Calculated properties

MoWO6 [Pmc21, No. 26], 2D form, layer count 1 by rVV10 → E_form -2.1 eV atom⁻¹
CdZnSe2 [R3m] by MACE-MPA-0 (machine-learned potential) → E_form -0.7 eV atom⁻¹
Ag4Na4SeSTe2 [I4mm, No. 107] by PBEsol+D3 → E_form -0.6 eV atom⁻¹
PtNiGeSi [Pmc21] by LDA (remark: doubtful: it includes the strain energy of another functional's geometry) → E_form -0.5 eV atom⁻¹
Al3GaPAs3 [R3m, No. 160] by r2SCAN (remark: doubtful: it includes the strain energy of another functional's geometry) → E_form -0.6 eV atom⁻¹
CoPI [Pca21, No. 29], 2D form, layer count 1 by LDA (remark: doubtful: it includes the strain energy of another functional's geometry) → E_form -0.2 eV atom⁻¹
Ni2MoFe2 [C2/m, No. 12] by LAK (remark: doubtful: it includes the strain energy of another functional's geometry) → E_form 0.2 eV atom⁻¹
CuAu2Pt3 [C2/m, No. 12] by PBE → E_form 0.0 eV atom⁻¹
L12 Pd3Fe [Pm-3m, No. 221] by PET-OMat-S (machine-learned potential) → E_form -0.1 eV atom⁻¹ [lab value: formation enthalpy = -0.1658 eV/atom (high-temperature direct synthesis calorimetry)]
SnZrSe4 [P2/m, No. 10] by LDA (remark: doubtful: it includes the strain energy of another functional's geometry) → E_form -0.8 eV atom⁻¹
Ti2ZrHfO8 [I-4, No. 82] by SevenNet-0 (machine-learned potential) → E_form -3.3 eV atom⁻¹
rutile WO2 [P42/mnm] by BLYP (remark: doubtful: it includes the strain energy of another functional's geometry) → E_form -2.0 eV atom⁻¹ [lab value: WO2 (P21/c): formation enthalpy = -560.7 kJ/mol (298 K)]
β-gallium(II) sulfide, 2D form, layer count 1 by optB88-vdW (remark: doubtful: it includes the strain energy of another functional's geometry) → E_form -0.7 eV atom⁻¹
beta-gallium(III) selenide by RPBE (remark: doubtful: it includes the strain energy of another functional's geometry) → E_form -0.5 eV atom⁻¹ [lab value: Ga2Se3 (phase not stated): formation enthalpy = -406 kJ/mol]
CdMg2ZnO4 [Amm2] by MACE-MPA-0 (machine-learned potential) → E_form -2.0 eV atom⁻¹
MoWTe4 [Pmn21, No. 31], 2D form, layer count 1 by PBE (remark: doubtful: it includes the strain energy of another functional's geometry) → E_form -0.2 eV atom⁻¹
GaIn3S6 [R3, No. 146] by PBE → E_form -0.5 eV atom⁻¹
Sn2CdPb3Se6 [Cmmm, No. 65] by PBEsol → E_form -0.5 eV atom⁻¹
potassium tetrafluorogallate [I-4m2, No. 119] by LDA (remark: doubtful: it includes the strain energy of another functional's geometry) → E_form -2.8 eV atom⁻¹
Na2LiSbO4 [P-6m2] by PBE+D3(BJ) (remark: doubtful: it includes the strain energy of another functional's geometry) → E_form -1.2 eV atom⁻¹
Co2SbAsS2 [P21, No. 4] by MS2 (remark: doubtful: it includes the strain energy of another functional's geometry) → E_form -0.5 eV atom⁻¹
ScHf3N4 [Pm-3m, No. 221] by r2SCAN → E_form -2.0 eV atom⁻¹
In5As4Sb [I-4m2, No. 119] by MACE-MPA-0 (machine-learned potential) → E_form -0.2 eV atom⁻¹
Ga2InAlSbAs3 [Pm, No. 6] by PET-MAD-S 1.6 (machine-learned potential) → E_form -0.4 eV atom⁻¹